optPBE-vdW predicts that Hf3Zr3PtNi [R3] has a volume per atom of 20 Å3/atom.
r²SCAN predicts that BaCa2ZnSnSiO8 [P3] has a volume per atom of 14 Å3/atom.
PET-OMAD-S (machine-learned potential) predicts that Sr4GeSeBr2 [P2/m] has a volume per atom of 32 Å3/atom.
r²SCAN predicts that CuAg7 [Fm-3m] has a volume per atom of 17 Å3/atom.
SevenNet-l3i5 (machine-learned potential) predicts that NiCo5Ge3 [P6_3/mcm] (at 4 GPa) has a volume per atom of 11 Å3/atom.
r²SCAN gives AuCuS [Cmcm] a volume per atom of 19 Å3/atom.
PBEsol gives TiHf2TaSi4 [Pmmm] a volume per atom of 16 Å3/atom.
PBEsol gives Ni7Pd2 [P-31m] a volume per atom of 11 Å3/atom.
PBEsol gives V5MnFe4 [P4/mmm] a volume per atom of 11 Å3/atom.
LDA predicts that Cs3Au2I [P4/mmm] has a volume per atom of 36 Å3/atom.
PBEsol gives CoNiCu3Al5 [Cm] a volume per atom of 13 Å3/atom.
PET-OMat-S+D3(BJ) (machine-learned potential) gives Mg2HgZn2S5 [I-4m2] a volume per atom of 22 Å3/atom.
MACE-MPA-0 (machine-learned potential) predicts that InGaSe3 [P6_3/mmc] has a volume per atom of 26 Å3/atom.
PBEsol+D3 gives MgHgGe2P4 [I-4] (-1.2% uniaxial strain along [001]) a volume per atom of 22 Å3/atom.
PBEsol predicts that RuAgCu2 [P2/m] has a volume per atom of 13 Å3/atom.
PBEsol predicts that Co2Au2InSb [P-6m2] has a volume per atom of 16 Å3/atom.
Measurements on unstrained Cs2IrF6 (P-3m1) find a volume of 18.78 Å³/atom (296 K, diffraction). PBEsol gives caesium hexafluoroiridate(IV) (Cs2IrF6) [Fm-3m] (+3% biaxial strain in the (111) plane) a volume per atom of 21 Å3/atom.
In experiments on TeO2 (Pbca) at ambient pressure, the volume is 15.36 Å³/atom (diffraction). rev-vdW-DF2 gives tellurite (tellurium(IV) oxide) (at 2 GPa) a volume per atom of 15 Å3/atom.
Experimentally, BN (F-43m) at ambient pressure has a volume of 5.91 Å³/atom (diffraction). rVV10 predicts that r-boron nitride [R3m] (at 1.5 GPa) has a volume per atom of 9 Å3/atom.
PET-OMAD-S (machine-learned potential) predicts that B2 IrAl [Pm-3m] (-0.75% uniaxial strain along [001]) has a volume per atom of 13 Å3/atom.
In the lab, unstrained HfGeO4 (I41/a) shows a volume of 10.34 Å³/atom (diffraction). PBEsol predicts that hafnium germanate (HfGeO4) [Cmmm] (-3.6% biaxial strain in the (100) plane) has a volume per atom of 10 Å3/atom.
HSE06 gives HfNi4S4 [I-42m] (-0.5% biaxial strain in the (110) plane) a volume per atom of 16 Å3/atom.
r²SCAN predicts that zinc-blende beryllium monosulfide [F-43m] (-2% biaxial strain in the (001) plane) has a volume per atom of 14 Å3/atom.
r²SCAN predicts that Al3Mo2Cu [P4/mmm] (-1% biaxial strain in the (001) plane) has a volume per atom of 15 Å3/atom.
HSE06 gives CsInMo2O8 [P-3m1] (-2.4% uniaxial strain along [11-20]) a volume per atom of 21 Å3/atom.
HSE06+D3 predicts that C2I4O2Pt2 [C2/c] (at 6 GPa) has a volume per atom of 22 Å3/atom.
SCAN predicts that Fe5Ge [P-3m1] (remark: doubtful) has a volume per atom of 12 Å3/atom.
PET-OMAD-S (machine-learned potential) gives BaTa7O9 [P4/mmm] a volume per atom of 13 Å3/atom.
r²SCAN gives CaPdIn6 [P4/mmm] a volume per atom of 25 Å3/atom.
PBEsol gives W2Co3Al3 [P4mm] a volume per atom of 13 Å3/atom.
HSE06 gives B2 caesium bromide (-1.6% biaxial strain in the (110) plane) a volume per atom of 41 Å3/atom.
PBEsol predicts that MoReIrGe [F-43m] has a volume per atom of 15 Å3/atom.